First-principles data

Compound & Space group & Case & Functional & Remark & Result & experimental value \\
\hline
PbSbO$_{2}$I & P2$_{1}$/m & - & r2SCAN+rVV10 & - & formation energy -1.3 eV/atom & - \\
AlBNAs & R3m & -2% isotropic strain within the (11-20) plane & revM11 & - & theoretical energy gap 5.4 eV & - \\
Ga$_{2}$Se$_{2}$Te & I4$_{1}$md & under uniaxial strain of -2% in the [001] direction & r2SCAN & - & volume 29 Å^3/atom & unstrained Ga2Se2Te (I41md): volume 28.26 Å³/atom (diffraction) \\
CuCN & R3m & - & LDA & doubtful: it relaxed to a cell whose proportions differ from the given one's by over 8%; without LO-TO splitting & highest Γ-point phonon frequency 2167 cm^-1 & - \\
B2 CoFe & - & -2.4% isotropic strain within the (110) plane & MEAM (force field) & without LO-TO splitting & highest Γ-point phonon frequency 334 cm^-1 & - \\
RbAcSeTe & R3m & - & r2SCAN & - & softest optical mode frequency at q = 0 (negative if unstable) 60.07 cm^-1; ⟨ε$_{∞}$⟩ 4.776; zero-frequency electronic refractive index (directional average) 2.185; birefringence Δn (n$_{e}$ − n$_{o}$) -0.254 & - \\
2H-Au & - & - & HSE06 & - & DOS within ~0.2 eV of E$_{F}$ 0.250 states/eV per atom; Fermi velocity averaged over the Fermi surface 15.07 10⁵ m/s & - \\
InSe & I4/mcm & - & PET-OMAD-S (machine-learned potential) & - & formation energy -0.4 eV/atom & InSe (rhombohedral, R3m): formation enthalpy -118 kJ/mol (298 K) \\
Sr2Ga2Al2TeS7 & Cm & +2.4% uniaxial strain along [100], other dimensions held & TM & doubtful: the cell isn't fully relaxed & uniaxial stress (+ tensile, − compressive) 1.343 GPa & - \\
La4Sn3PbO4 & I4mm & - & rev-vdW-DF2 & doubtful: it includes the strain energy of another functional's geometry & ΔH$_{mix}$ relative to LaSnO (P4/nmm) and LaPbO (P4/nmm) 2.163 meV/atom & - \\
BaAg$_{2}$NbS$_{4}$ & I222 & - & PBEsol & - & softest optical mode frequency at q = 0 (negative if unstable) -40.35 cm^-1 & - \\
Sc$_{2}$C & P-3m1 & +1% isotropic strain within the (0001) plane & r2SCAN & - & lattice strain Δd/d$_{0}$ of the (0001) planes -0.191 % & - \\
Ga$_{2}$Al$_{2}$N$_{3}$P & Cmm2 & +1% isotropic strain within the (001) plane & TPSSh & - & theoretical E$_{g}$ (direct) 0.765 eV & - \\
Ga$_{2}$Hf$_{2}$O$_{7}$ & C2/m & - & SCAN & doubtful: it includes the strain energy of another functional's geometry & formation energy -2.8 eV/atom & - \\
Ti2NbBi & P4/mmm & - & HSE06 & - & Θ$_{D}$ (elastic) 347.9 K & - \\
Hf$_{2}$VMo$_{2}$ & R-3m & under uniaxial strain of +1.2% in the [11-20] direction & AM05 & - & DOS within ~0.2 eV of E$_{F}$ 1.112 states/eV per atom & - \\